Computed values

Task: estimate the DFT (PBEsol) result for Au2Cu2O3 in I41/amd.
Answer: spin polarisation near the Fermi level 4.10 %

Measurements on SnS (Pnma) find a volume of 24.19 Å³/atom (diffraction).
Task: estimate the r²SCAN+rVV10 result for stannous sulfide (SnS) in P2_1/m, #11.
Answer: volume 24.2 Å3/atom